First-principles data

- Lu12MnFe2Pb2 (No. 139): GGA-PBE highest spin magnetic moment among all atomic sites 0.040 μ_B
- Ti4V3Mn5 (Amm2): GGA-PBE highest spin magnetic moment among all atomic sites 0.000 μ_B
- Cs2MnS2 (No. 72), uniaxially strained by +2% along [001]: GGA-PBE highest spin magnetic moment among all atomic sites 4.097 μ_B, strain energy per atom 1.561 meV/atom, tension-positive uniaxial stress 0.737 GPa
- Tl2Ti3VO9 (No. 12): r2SCAN meta-GGA highest spin magnetic moment among all atomic sites 1.010 μ_B
- Bi2FeAlO6 (No. 146): GGA-PBE highest spin magnetic moment among all atomic sites 3.931 μ_B
- PbFe2HfO6 (No. 146): PBE+U highest spin magnetic moment among all atomic sites 4.144 μ_B
- Ti2Cl3I3 (No. 6): HSEsol highest spin magnetic moment among all atomic sites 0.000 μ_B
- Gd4ScRu24 (No. 217): PBE+U highest spin magnetic moment among all atomic sites 6.900 μ_B
- Sr5Fe2WO10 (No. 139): PBE+U highest spin magnetic moment among all atomic sites 4.120 μ_B
- Ca4In2Mn2O11 (No. 123): r2SCAN meta-GGA (remark: not the ground state) highest spin magnetic moment among all atomic sites 2.383 μ_B
- NiZnSn2O6 (No. 146): PBE+U highest spin magnetic moment among all atomic sites 1.800 μ_B
- KMoIn2F6 (No. 225): PBE0@PBE highest spin magnetic moment among all atomic sites 2.444 μ_B
- HfNbV2O8 (C2/m), spins ferromagnetic: MS2 highest spin magnetic moment among all atomic sites 1.465 μ_B
- BaSrNiWO6 (No. 216), uniaxially strained by +0.8% along [001]: GGA-PBEsol highest spin magnetic moment among all atomic sites 1.578 μ_B, strain energy per atom 0.395 meV/atom, tension-positive uniaxial stress 1.423 GPa
- MnTe (P63/mmc), +3% biaxial strain in the (11-20) plane, other dimensions held: r2SCAN meta-GGA highest spin magnetic moment among all atomic sites 4.091 μ_B [experiment: MnTe (P63/mmc): ordered moment 4.62 μB (for Mn, at 2 K, by neutron diffraction, on a single crystal)]
- Eu2Mo3Re (No. 194): PBE+U highest spin magnetic moment among all atomic sites 6.670 μ_B